{"formula": "Ca-Pd-Ag-Zn compound CaPdAgZn", "sg": "R3m, rhombohedral", "xc": "PBEsol", "Debye temperature derived from elastic moduli [K]": 240.6}
{"formula": "TiSi5C6", "sg": "R3, rhombohedral", "case": "neutral carbon on the silicon site (CSi) (site 1 of 3), 48-atom cell, from the pure elements", "xc": "HSE06", "remark": "doubtful: the cell isn't fully relaxed", "E_f [eV]": 4.31}
{"formula": "magnesium gold nitride (Mg3AuN)", "sg": "Pm-3m, cubic", "case": "neutral magnesium interstitial (Mg_i), 40-atom cell", "xc": "PBEsol", "remark": "doubtful", "N(E) within ~0.4 eV of EF [states/eV per atom]": 0.300}
{"formula": "C14 TiCr2", "sg": "P63/mmc", "case": "(10-10) surface, 12.5 Å film", "xc": "r²SCAN", "mean nearest-neighbour distance [angstrom]": 2.479, "slab thickness between the outermost nuclei [angstrom]": 11.01, "minimum nearest-neighbour distance [angstrom]": 2.222}
{"formula": "Mn-Co-Al compound MnCoAl2", "sg": "Fm-3m, cubic", "xc": "GAM", "N(E) within ~0.4 eV of EF [states/eV per atom]": 0.635, "spin polarisation near the Fermi level [%]": -42.03, "maximum local spin moment [μB]": 3.493}
{"formula": "SrInClBr2(010)", "sg": "P2_1/m, monoclinic", "case": "14.1 Å film", "xc": "HSE06", "CBM depth below vacuum [eV]": 2.04}
{"formula": "RuNi2Cu2Al5", "case": "(110) film, about 8 Å thick (on the ordered crystal's own axes), with Ti for the outermost Al", "xc": "PBEsol", "mean nearest-neighbour distance [angstrom]": 2.479, "z_max − z_min of the atomic positions [angstrom]": 6.602, "substituent–host NN distance in the slab [angstrom]": 2.498}
{"formula": "Ti-Ta-Mn compound TiTaMn", "sg": "I4mm, tetragonal", "case": "(110) surface, 10.7 Å film", "xc": "HISS", "N(E) within ~0.2 eV of EF [states/eV per atom]": 0.479}
{"formula": "Pd-Al compound Pd6Al5", "sg": "C2/m, monoclinic", "case": "copper dopant on a palladium site (CuPd) (13-fold site), 1 in 18", "xc": "HSE06", "N(E) within ~0.4 eV of EF [states/eV per atom]": 0.289}
{"formula": "Y-Ni-Zn compound Y2NiZn", "sg": "Fm-3m, cubic", "xc": "r²SCAN", "lattice constant a [angstrom]": 6.927, "mass per unit volume [g cm⁻³]": 6.033, "mean nearest-neighbour distance [angstrom]": 2.999, "minimum nearest-neighbour distance [angstrom]": 2.999}
{"formula": "HfZrCN(11-20)", "sg": "P3m1, trigonal", "case": "6.4 Å film", "xc": "r²SCAN+SOC", "electron work function [eV]": 3.47}
{"formula": "zirconium selenide (ZrSe2)", "sg": "Fd-3m, cubic", "xc": "LDA", "cell volume per atom [Å³/atom]": 24.7}
{"formula": "M-YTaO4", "sg": "C2/c, monoclinic", "xc": "r²SCAN", "lattice constant a [angstrom]": 6.995, "lattice constant b [angstrom]": 10.97, "c-axis length [angstrom]": 5.066, "mass per unit volume [g cm⁻³]": 7.513, "mean nearest-neighbour distance [angstrom]": 1.965, "conventional unit-cell parameter β [°]": 130.6, "experimental value": "b = 10.931 Å (powder X-ray diffraction, on the paper's own axes); YTaO4 (phase not stated): density 7.5 g/cm³ (Nb-activated phosphor)"}
{"formula": "In2Al2P3As", "sg": "R3m", "case": "Ge substituting for As (next to 3 Al and 1 In), 1 in 6", "xc": "r²SCAN+rVV10", "calculated largest energy gap near the Fermi level [eV]": 1.284, "calculated HOMO-LUMO gap [eV]": 0.000}
{"formula": "titanium platinum carbide (Ti3PtC2)", "sg": "P6_3/mmc, hexagonal", "case": "silicon dopant on a carbon site (SiC), 1 in 16", "xc": "HISS", "N(E) within ~0.4 eV of EF [states/eV per atom]": 0.347}
{"formula": "AgNCO", "sg": "P2_1/m, monoclinic", "xc": "rev-vdW-DF2", "lattice constant b [angstrom]": 5.796, "c-axis length [angstrom]": 5.781, "mass per unit volume [g cm⁻³]": 4.037, "mean nearest-neighbour distance [angstrom]": 1.439, "mean bond length at the Ag site for 2-fold coordination [angstrom]": 2.141, "experimental value": "a = 5.474, b = 6.378, c = 3.417 Å (neutron powder diffraction, on the paper's own axes), density 4 g/cm³ (cyanate)"}